Simulation summary

Measurements on SiC (3C, F-43m) at ambient pressure find a smallest direct gap of 6.0 eV (298 K). With DD-RSH-CAM, we obtain for 8H-SiC [P6₃mc, No. 186] (under an applied pressure of 2.5 GPa) a computed smallest direct gap of 4.122 eV.
With PET-OMat-S (machine-learned potential), we obtain for hexagonal Zr₃PtGa₅ [P-62m, No. 189] a bulk modulus of 114 GPa.
Calculations on monoclinic Pb₂CaSnTe₄ [P2/m, No. 10] with PBEsol (remark: doubtful) yield a hole mass (harmonic mean over directions) of 0.075 m_e.
With r2SCAN, we obtain for Mg2SnGeO6 [C2/m] (remark: doubtful: the cell and its end members may not have kept one structure) an energy of mixing from MgGeO3 and MgSnO3 in the Cmcm structure of 12.74 meV/atom.
Calculations on cubic IrRhZnGa [F-43m, No. 216] with PET-OMAD-S (machine-learned potential) yield an energy of formation of -0.50 eV/atom.
With LDA, we obtain for rhombohedral Ga₂TeSe [R3m, No. 160] (remark: without LO-TO splitting) a top optical phonon of 299 cm-1.
Experiment gives SrO (Fm-3m) a highest zone-centre phonon of 224.2 cm⁻¹ (TO mode). With r2SCAN, we obtain for hexagonal SrO [P6₃/mmc, No. 194] (remark: without LO-TO splitting) a top optical phonon of 480 cm-1.
With rigid-ion Morse (force field), we obtain for Al2ZnGeO6 [R3] (remark: without LO-TO splitting) a top optical phonon of 890 cm-1.
With rVV10, we obtain for trigonal Zr₂TiSe₃Te₃ [P3m1, No. 156] a lowest optical phonon at the zone centre (negative if imaginary) of 20.76 cm⁻¹.
Calculations on monoclinic Sc₂In₂AlN₅ [C2/m, No. 12] with PBEsol (remark: without LO-TO splitting) yield a top optical phonon of 625 cm-1.
Calculations on orthorhombic Cs₃Au₂Cl [Immm, No. 71] with PBEsol yield a static permittivity of 6.6.
Experimentally, unstrained AgGaS2 (I-42d) has a highest zone-centre phonon of 368.3 cm⁻¹ (E(TO) mode). Calculations on chalcopyrite AgGaS2 [I-42d] (+3% biaxial strain in the (110) plane) with PET-OMat-S (machine-learned potential) (remark: without LO-TO splitting) yield a top optical phonon of 317 cm-1.
Experiment gives SrF2 (fluorite, Fm-3m) a highest zone-centre phonon of 383 cm⁻¹ (300 K). Calculations on hexagonal SrF₂ [P-62m, No. 189] with PBEsol (remark: without LO-TO splitting) yield a top optical phonon of 386 cm-1.
Experimentally, Y2S3 (P21/m) has a volume of 23.57 Å³/atom (293 K, diffraction). Calculations on orthorhombic Y₂S₃ [Fddd, No. 70] with PET-OMat-S (machine-learned potential) yield a volume of 26.1 Å³/atom.
With r2SCAN-L, we obtain for triclinic GaPSSe₃ [P1, No. 1] a volume of 25.7 Å³/atom.
With r2SCAN, we obtain for tetragonal Ti₃RhNi₂ [P4/mmm, No. 123] an energy of formation of -0.49 eV/atom.
As measured, NiS (R3m) has a = 9.612 Å (millerite) and a density of 5.5 g/cm³ (millerite, given as specific gravity). With PBEsol, we obtain for millerite (NiS) a lattice constant a of 9.414 Å, a lattice constant c of 3.093 Å, a density of 5.713 g/cm³, a mean distance to the nearest neighbour of 2.212 Å and a shortest distance from Ni to another atom of 2.212 Å.
With PBEsol, we obtain for hexagonal Ti₃Ni₂Au₃ [P-62m, No. 189] a density of states within about 0.2 eV of the Fermi level of 0.810 states/eV per atom, a shear modulus (Hill average) of 64.89 GPa, a Young's modulus (Hill average) of 173.0 GPa, an elastic constant C11 of 289.6 GPa, an elastic constant C12 of 134.6 GPa and an elastic constant C13 of 128.2 GPa.
In the lab, unstrained AgGaO2 (3-layer polytype, R-3m) shows a = 2.989, c = 18.523 Å (powder XRD). With r2SCAN, we obtain for α-AgGaO₂ [R-3m, No. 166] (ε_[0001] = -3%, uniaxial) a lattice constant a of 3.015 Å, a lattice constant c of 18.07 Å, a density of 7.339 g/cm³, a mean distance to the nearest neighbour of 2.005 Å, a shortest distance from Ag to its first shell of neighbours of 2.047 Å and a longest distance from Ag to its first shell of neighbours of 2.047 Å.
Experiment gives AgBr (face centered cubic, Fm-3m) a density of 6.47 g/cm³. Calculations on AgBr [F-43m] with HSE06 yield a lattice constant a of 6.298 Å, a density of 4.994 g/cm³, a mean distance to the nearest neighbour of 2.727 Å and a mean distance from Ag to its 4 nearest neighbours of 2.727 Å.
With EV93, we obtain for RbGaGe [P63/mmc] a hole mass (harmonic mean over directions) of 0.059 m_e.
Calculations on tetragonal Rb₃O₄F [I4/mmm, No. 139] with PBEsol yield a lowest optical phonon at the zone centre (negative if imaginary) of 32.95 cm⁻¹.
Calculations on 1T-TiS₂ (ε_[11-20] = -1%, uniaxial) with AM05 yield a density of states within about 0.2 eV of the Fermi level of 0.171 states/eV per atom and a mean Fermi velocity of 2.859 10⁵ m/s.
Calculations on cubic Ta₂WCu [Fm-3m, No. 225] with MS2 yield a density of states within about 0.2 eV of the Fermi level of 0.821 states/eV per atom and a mean Fermi velocity of 3.525 10⁵ m/s.
Calculations on monoclinic Sr₅MgSe₅S [Cm, No. 8] with r2SCAN yield a hole mass (harmonic mean over directions) of 0.481 m_e, a highest zone-centre vibration of the computed cell of 216.3 cm⁻¹ and an energy of mixing from Sr5MgS6 and Sr5MgSe6 in the C2/m structure of 4.586 meV/atom.
With HSE06, we obtain for NbNi2 [Immm] (+2.4% biaxial strain in the (001) plane) a computed band gap of 0.00 eV.
With MS-B86bl, we obtain for ZnAlAsS [R3m] (-3.6% biaxial strain in the (0001) plane) an energy relative to the unstrained cell of 29.13 meV/atom and a mean in-plane stress, positive in tension of -6.363 GPa.
Calculations on Cs3RbCu2As2 [Pm] with PBEsol yield a hole mass (harmonic mean over directions) of 1.051 m_e, a shear modulus (Hill average) of 6.62 GPa, a Young's modulus (Hill average) of 17.75 GPa, a Poisson's ratio (Hill average) of 0.341, a longitudinal speed of sound in a polycrystal of 2.371 km/s and a transverse speed of sound in a polycrystal of 1.166 km/s.
With PBEsol, we obtain for orthorhombic Ti₄Pt₄Pb₃Si [Pmm2, No. 25] (remark: doubtful) a static permittivity of 27.8.
Calculations on monoclinic HfGe₃S₂Se₆ [Pm, No. 6] with r2SCAN+D3(BJ) yield an energy of formation of -0.51 eV/atom.
With r2SCAN, we obtain for monoclinic Ag₂ZnGeS₃Te [Cm, No. 8] a computed smallest direct gap of 0.513 eV.
Calculations on Hg2SnGeAs3P [P1] with vdW-DF-cx (remark: doubtful: it includes the strain energy of another functional's geometry) yield an energy of mixing from Hg2SnGeP4 and Hg2SnGeAs4 in the I-4 structure of 1.428 meV/atom.